Calculated properties

DD-RSH-CAM+SOC run on AgAlO2 (space group P63/mmc), As substituting for Al, 1 in 8 finished: computed widest band gap in the vicinity of the Fermi level = 1.523 eV, computed gap between the highest occupied and lowest unoccupied levels = 1.523 eV [experiment: AgAlO2 (Pna21): optical gap 2.95 eV (at an unstated temperature, on a powder)]
LDA run on (110) La₂ScZn surface (space group No. 99), 5.0 Å slab finished: electronic density of states near the Fermi level (within about 0.2 eV) = 1.532 states/eV per atom
r2SCAN run on (010) AlGaNSb surface (space group No. 9), 3.7 Å slab finished: computed bandgap energy = 1.88 eV
PBEsol run on CuMoRh₂ (space group No. 139) finished: formation energy from the elements = -0.13 eV/atom
HSE06 run on Al₃Ta₅ (space group No. 69), hafnium atom occupying a tantalum lattice site (14-fold site), 1 in every 20 substituted finished: energy of substitution = 0.39 eV
LDA run on CuMg₇O₈ (space group No. 123), neutral oxygen vacancy (site 1 of 4), supercell size: 64 atoms, reference: pure elements (remark: doubtful: it includes the strain energy of another functional's geometry) finished: E_f = 6.15 eV
r2SCAN run on GaRu₄Ti₅ (space group No. 123), neutral ruthenium vacancy (site 1 of 2), cell size N_atoms = 40 finished: mean outward NN displacement Δr around the defect = -0.067 Å, maximum change in position of a host atom = 0.070 Å
r2SCAN+rVV10 run on (110) HgTe₂Zn surface (space group No. 122), 11.1 Å slab finished: VBM depth below vacuum = 5.24 eV